Simulation summary

Task: estimate the r2SCAN result for BiAmO3 (C2/m).
Answer: field gradient Vzz (Bi) -50.7 ×10²¹ V/m², field gradient's asymmetry (Bi) 0.18, quadrupole coupling size (Bi) 518 MHz and highest NQR line (Bi) 86.0 MHz

Task: estimate the r2SCAN result for SrYSe2F (P4/nmm).
Answer: distance to the next valence band 0.00 eV

Q: What does r2SCAN give for Pd3Zn4 (Immm)?
A: The states at the Fermi level is 0.23 per eV per atom.

Task: estimate the HSE06 result for MnSnGeO6 (P4_2nm).
Answer: calculated band gap 2.35 eV

Task: estimate the r2SCAN+rVV10 shifted to the HSE06 gap result for CH4MoN2O4 (P2/c).
Answer: refractive index at long wavelengths 1.89, electronic permittivity 3.57, refractive index at 589 nm 1.94, birefringence at long wavelengths 0.086, birefringence at 589 nm 0.091 and Abbe number 26

Task: estimate the r2SCAN result for HfRuRhGe (I-4m2).
Answer: calculated band gap with spin-orbit coupling 0.00 eV

Q: What does r2SCAN+U give for CaLaCoNbO6 (Pc)?
A: The hole mass (at 14° from the normal to the ab plane) is 3.7 m_e, the hole mass (along b) is 7.4 m_e and the hole mass (at 14° from a) is 15 m_e.

Task: estimate the r2SCAN+rVV10 result for Zr2SbSe6 (C2/m).
Answer: energy of formation -1.09 eV per atom

Task: estimate the r2SCAN+rVV10 result for Tl2CdSnBr6 (R3).
Answer: nearest neighbours (Cd–Br) 2.74 Å, nearest neighbours (Sn–Br) 2.91 Å and nearest neighbours (Tl–Br) 3.29 Å

Q: What does HSE06 give for Ba3CuRu2O9 (P21/m)?
A: The calculated band gap is 2.66 eV.

Q: What does r2SCAN+U give for Li5VO4F (Cc)?
A: The magnetisation is 0.11 T.

Q: What does r2SCAN+rVV10 give for Rb2S2 (Immm)?
A: The volume is 36.4 Å³ per atom.
Experiment gives Rb2S2 (R-3m) a volume of 39.38 Å³/atom (diffraction).

Q: What does r2SCAN shifted to the HSE06 gap give for LiCa2PuS4 (P2/m)?
A: The refractive index at 589 nm (at 44° from a) is 2.37, the refractive index at 589 nm (along b) is 2.43 and the refractive index at 589 nm (at 25° from c) is 2.52.

Q: What does r2SCAN give for GdPtP (P-6m2)?
A: The site moments (Gd) is 7.09 μB, the site moments (Pt) is -0.04 μB and the site moments (P) is -0.04 μB.

Q: What does r2SCAN give for Mg5Sn2 (Ibam)?
A: The interband ε2 (3 eV) is 16 and the interband ε2 (5 eV) is 2.4.

Task: estimate the r2SCAN result for ErHP4O12 (P2_1/c).
Answer: electrons per atom (filled shells, Er 5d) 1.1, band centre from the valence band top (filled shells, Er 5d) -3.42 eV, electrons per atom (filled shells, H 1s) 0.4, band centre from the valence band top (filled shells, H 1s) -7.27 eV, electrons per atom (filled shells, P 3p) 1.1 and band centre from the valence band top (filled shells, P 3p) -5.68 eV

Task: estimate the r2SCAN result for CaMnOSe (Pnma).
Answer: quadrupole coupling size (Mn) 71.7 MHz, highest NQR line (Mn) 20.9 MHz, field gradient Vzz (O) 2.34 ×10²¹ V/m², field gradient's asymmetry (O) 0.54, quadrupole coupling size (O) 1.45 MHz and highest NQR line (O) 0.414 MHz

Q: What does r2SCAN with spin–orbit coupling give for K2AgLaBr6 (P2_1/c)?
A: The valence spin splitting is 0.00 meV, the valence spin splitting coefficient α is 0.00 eV Å, the conduction spin splitting is 0.00 meV and the conduction spin splitting coefficient α is 0.00 eV Å.

Task: estimate the r2SCAN result for Sr2BN2I (P2_1/m).
Answer: bulk over shear modulus 2.43, longitudinal sound speed 3.82 km/s, transverse sound speed 1.97 km/s, mean sound speed 2.21 km/s, Debye temperature 227 K and minimum lattice thermal conductivity 0.52 W/(m K)

Q: What does r2SCAN give for Rb2UZrO6 (Fm-3m)?
A: The calculated band gap is 2.24 eV.

Task: estimate the r2SCAN result for RuRh3Pt4 (C2/m).
Answer: mean Bader charge (Ru) 0.33 e, mean Bader charge (Rh) 0.11 e and mean Bader charge (Pt) -0.16 e

Q: What does r2SCAN give for AgAu2Zn2 (P4/mbm)?
A: The bulk modulus is 120 GPa.

Q: What does r2SCAN give for LaHg3 (P6_3/mmc)?
A: The absorption of a small sphere in water (400 to 700 nm) is 23 μm²/μm³ and the absorption of a small sphere in water (700 to 1350 nm) is 4.6 μm²/μm³.

Task: estimate the r2SCAN+U result for Zn3Co2Al4O12 (C2/m).
Answer: electron mass (at 19° from the normal to the ab plane) 0.98 m_e, electron mass (along b) 1.4 m_e and electron mass (at 19° from a) 1.5 m_e